{"compound": "Mn10FeCo", "space_group": "Cmmm", "system": "1 + 1 superlattice", "method": "DFT-PBEsol", "remark": "doubtful", "magnetic moment per atom [μB/atom]": 0.00}
{"compound": "GdKSSe", "space_group": "P2/m, #10", "method": "DFT-r2SCAN", "max. atomic spin moment ms [μ_B]": 6.769}
{"compound": "AlGaGe₄Ni₄Si₂", "space_group": "P1, #1", "system": "2/2 superlattice", "method": "DFT-r2SCAN", "average distance from Ga to its 10 nearest neighbors [Å]": 2.647}
{"compound": "Y5P", "space_group": "R-3m", "method": "r2SCAN+D3(BJ)-ATM", "remark": "doubtful: it includes the strain energy of another functional's geometry", "heat of formation [eV/atom]": -0.54}
{"compound": "B2 HfRu", "space_group": "Pm-3m", "measured": "volume 16.90 Å³/atom (diffraction)", "method": "DFT-PBEsol", "mean atomic volume [Å3/atom]": 16.6}
{"compound": "InTi₃", "space_group": "Pmmn, #59", "method": "DFT-PBEsol", "calculated band gap Eg [eV]": 0.00}
{"compound": "chalcopyrite AgAlS₂", "measured": "volume 20.80 Å³/atom (diffraction)", "method": "DFT-HSE06", "remark": "doubtful: two programs disagree under PBEsol", "mean atomic volume [Å3/atom]": 21.4}
{"compound": "AgCoCu₄", "space_group": "C2/m, #12", "system": "2/2 superlattice", "method": "DFT-HSE06", "magnetic moment per atom [μB/atom]": 0.33}
{"compound": "HfSSe₂TaTe", "space_group": "Pm, #6", "system": "1/1 superlattice", "method": "rVV10", "mean density of states in a window of roughly ±0.4 eV centred on EF [states/eV per atom]": 0.474}
{"compound": "SrRhO", "space_group": "P42/mmc", "method": "TM", "mean density of states in a window of roughly ±0.4 eV centred on EF [states/eV per atom]": 0.698}
{"compound": "Pd₂V", "space_group": "Immm, #71", "method": "rSCAN", "mean density of states in a window of roughly ±0.4 eV centred on EF [states/eV per atom]": 0.805}
{"compound": "Ag₂AsS₄Sn", "space_group": "P1, #1", "method": "DFT-r2SCAN", "heat of formation [eV/atom]": -0.20}
{"compound": "CuGaHf", "space_group": "P6₃/mmc, #194", "method": "r2SCAN+SOC", "heat of formation [eV/atom]": -0.42}
{"compound": "AuFeGa₂", "space_group": "Pmma, #51", "method": "DFT-r2SCAN", "remark": "doubtful", "mean atomic volume [Å3/atom]": 15.5}
{"compound": "Ga2In2PAs3", "space_group": "Pmm2", "method": "DFT-HSE06", "ρ [g/cm³]": 5.185, "average nearest-neighbour interatomic distance [Å]": 2.485, "unit-cell edge length a [Å]": 4.118, "unit cell dimension b [Å]": 8.262, "lattice parameter c [Å]": 5.881, "average distance from In to its 4 nearest neighbors [Å]": 2.600}
{"compound": "GaInSSe₂", "system": "nanosheet, parallel bilayer, Se-on-Se stacking", "method": "LAK", "remark": "doubtful: the smearing may have much effect on the result", "VBM depth below vacuum [eV]": 3.75}
{"compound": "SiTaTi", "space_group": "P4/mbm, #127", "system": "1/1 superlattice", "method": "DFT-r2SCAN", "ρ [g/cm³]": 9.074, "average nearest-neighbour interatomic distance [Å]": 2.571, "unit-cell edge length a [Å]": 6.131, "lattice parameter c [Å]": 5.003, "average distance from Ta to its 15 nearest neighbors [Å]": 2.994, "average distance from Ti to its 15 nearest neighbors [Å]": 2.993}
{"compound": "ScGaN2", "space_group": "Pmc21", "method": "MACE-MPA-0 (machine-learned potential)", "mean atomic volume [Å3/atom]": 13.1}
{"compound": "Al₂HfNi₂Pd₂Ti", "space_group": "Pmn2₁, #31", "system": "2/2 superlattice", "method": "DFT-r2SCAN", "heat of formation [eV/atom]": -0.70}
{"compound": "Ga₂STe", "space_group": "P6₃mc, #186", "method": "DFT (LDA)", "harmonic average of the effective mass of holes over crystal directions [m_e]": 0.311}
{"compound": "Pd₃Pt₃Ti₂", "space_group": "R-3m, #166", "system": "1/1 superlattice", "method": "EAM (force field)", "bulk modulus K [GPa]": 199}
{"compound": "MnRuP4", "space_group": "P2/m", "method": "MS-PBEl", "remark": "doubtful: it includes the strain energy of another functional's geometry", "heat of formation [eV/atom]": -0.48}
{"compound": "AgInSe₂", "space_group": "R3m, #160", "measured": "AgInSe2 (I-42d): formation enthalpy -241.8 kJ/mol", "method": "MACE-MPA-0 (machine-learned potential)", "heat of formation [eV/atom]": -0.37}
{"compound": "SbSn", "space_group": "Pmma, #51", "system": "1/1 superlattice", "measured": "SbSn (Fm-3m): volume 28.79 Å³/atom (diffraction)", "method": "PBEsol+D3(BJ)", "mean atomic volume [Å3/atom]": 26.2}